Computed values

According to LDA, wurtzite Si₀.₅Ge₀.₅ (space group P6₃mc) (uniaxial strain ε = -1.2% along [11-20]) (remark: without LO-TO splitting) has a highest phonon wavenumber at q = 0 (without LO–TO splitting) of 417 1/cm. In the lab, Si0.5Ge0.5 (diamond-type random alloy, Fd-3m) shows a highest zone-centre phonon of 490 cm⁻¹ (film, 300 K, Raman scattering).